First-principles data

Task: estimate the LDA result for hexagonal ScFeGe (#189) (ferromagnetic (0001) sheets with alternating magnetization).
Answer: net magnetization 0.00 Bohr magnetons per atom

Task: estimate the PBE result for tetragonal Cu4Co3Ni (#123).
Answer: volume 11.4 Å³ per atom

Task: estimate the PBE+U result for orthorhombic KNi2F5 (#74).
Answer: net magnetization 0.50 Bohr magnetons per atom

Q: What does PBEsol give for orthorhombic Sn2ZrTiO6 (#38)?
A: The calculated bandgap energy is 1.42 eV.

Q: What does PBEsol give for VSiC2 (P3m1) (-1.6% biaxial strain in the (0001) plane)?
A: The near-Fermi-level density of states (DOS, window half-width ≈ 0.2 eV) is 0.447 states/eV per atom, the strain energy E_s is 7.547 meV/atom and the half-trace of the in-plane stress tensor (compression negative) is -6.933 GPa.

Task: estimate the PBE result for vacancy-ordered double perovskite potassium hexabromostannate(IV) (#225) (-1% equibiaxial strain in (110)).
Answer: lowest zone-center optical phonon frequency (negative if imaginary) -32.44 cm-1

Q: What does PBE give for orthorhombic TaNb3N4 (#25) (pressurized to 1.5 GPa)?
A: The volume is 10.9 Å³ per atom.

Task: estimate the PBE result for orthorhombic CuBiBr4 (#65) (remark: without LO-TO splitting).
Answer: highest phonon wavenumber at q = 0 (without LO–TO splitting) 170 cm-1

Q: What does LDA give for 2H-WSe2 (P63/mmc)?
A: The volume is 19.5 Å³ per atom.
As measured, WSe2 (P63/mmc) has a volume of 20.15 Å³/atom (diffraction).

Q: What does GW (G0W0@PBE) give for ZrO2 (P42/nmc) (-2.25% uniaxial strain along [110])?
A: The calculated minimum vertical band gap is 5.592 eV.
Measurements on ZrO2 (tetragonal, P42/nmc) find a smallest direct gap of 5.87 eV (film, nanostructure, 5 nm layers in Al2O3 nanolaminate, Al2O3 absorption subtracted, optical transmission and reflection).

Q: What does PBE give for tetragonal Ba3HfTi2O9 (#99) ([001] axis strained by -3%, remaining dimensions unchanged)?
A: The strain energy E_s is 6.844 meV/atom and the σ (uniaxial, tension positive) is -6.819 GPa.

Task: estimate the GFN1-xTB (tight binding) result for hexagonal tungsten(IV) sulfide (WS2) (#194) (uniaxially strained by +3% along [1-100]).
Answer: volume 17.4 Å³ per atom
When unstrained WS2 (P63/mmc) is measured, the volume is 17.68 Å³/atom (diffraction).

Q: What does PBEsol give for a nanosheet of Mg2SnBr6?
A: The ionization potential (IP) is 6.25 eV.

Task: estimate the PBE result for cubic TiAl3N4 (#215).
Answer: formation energy -1.22 eV atom⁻¹

Q: What does EAM (force field) give for hexagonal AgAl7 (#187)?
A: The elastic stiffness c44 is 16.74 GPa and the ν_H is 0.366.

Task: estimate the SevenNet-l3i5 (machine-learned potential) result for Cd5S4Se (C2/m) (remark: without LO-TO splitting).
Answer: highest phonon wavenumber at q = 0 (without LO–TO splitting) 249 cm-1

Task: estimate the PET-MAD-S 1.6 (machine-learned potential) result for Si3Ge5 (Pm) (+1% biaxial strain in the (010) plane).
Answer: strain energy E_s 2.176 meV/atom and half-trace of the in-plane stress tensor (compression negative) 1.574 GPa

Task: estimate the PBE+U result for orthorhombic Y-114 (BaYCo4O7) (#36).
Answer: volume 14.0 Å³ per atom
Experimentally, BaYCo4O7 (P63mc) has a volume of 13.54 Å³/atom (diffraction).

Q: What does PBEsol give for tetragonal Sr2TiZrO6 (#123)?
A: The volume is 12.9 Å³ per atom.

Task: estimate the PBEsol result for orthorhombic InAl5P6 (#25) (fixed InAl5As6 cell).
Answer: compression modulus 51 GPa

Task: estimate the PBEsol result for CaCu5-type SrCu5 (P6/mmm).
Answer: ρλ figure of merit for c-axis transport 7.156 10⁻¹⁶ Ω m²

Task: estimate the HSE06@PBE result for monoclinic YGa2N3 (#8).
Answer: calculated bandgap energy 2.35 eV

Task: estimate the LDA result for cubic dicobalt silicide (Co2Si) (#225) (ferromagnetic (110) sheets with alternating magnetization) (remark: doubtful).
Answer: near-Fermi-level density of states (DOS, window half-width ≈ 0.4 eV) 1.305 states/eV per atom

Q: What does HSE06@PBE give for tetragonal NaZnAs (#129) (+2.25% equibiaxial strain in (001))?
A: The calculated minimum vertical band gap is 1.079 eV.

Q: What does PBE give for bcc elemental tantalum?
A: The near-Fermi-level density of states (DOS, window half-width ≈ 0.2 eV) is 1.354 states/eV per atom and the average Fermi velocity is 5.860 10⁵ m/s.

Q: What does GFN1-xTB (tight binding) give for zinc-blende SiGe?
A: The energy difference ΔE with respect to the Cm phase is 2.00 meV/atom.

Q: What does PBE give for Ta2WCo9 (R3m) (+1.5% uniaxial strain along [0001], other dimensions held)?
A: The near-Fermi-level density of states (DOS, window half-width ≈ 0.4 eV) is 0.966 states/eV per atom.

Q: What does PBE give for orthorhombic TiVAs4 (#58)?
A: The lattice constant a is 8.801 Å, the b-axis length is 13.39 Å and the c-axis lattice parameter is 3.419 Å.

Task: estimate the PBEsol result for Ti4In2CO (P-3m1).
Answer: formation energy -1.10 eV atom⁻¹

Q: What does r²SCAN give for cubic Cu3AsS4 (#215) (fixed Cu3TaS4 cell)?
A: The average distance from each atom to its closest neighbor is 2.267 Å and the mean distance d_avg of the 4 nearest atoms from the As site is 2.228 Å.

Task: estimate the LDA (VWN) result for κ-Fe3AlC (#221).
Answer: net magnetization 0.28 Bohr magnetons per atom

Task: estimate the PBEsol result for PtNiAl (P3m1).
Answer: near-Fermi-level density of states (DOS, window half-width ≈ 0.2 eV) 0.660 states/eV per atom and average Fermi velocity 4.476 10⁵ m/s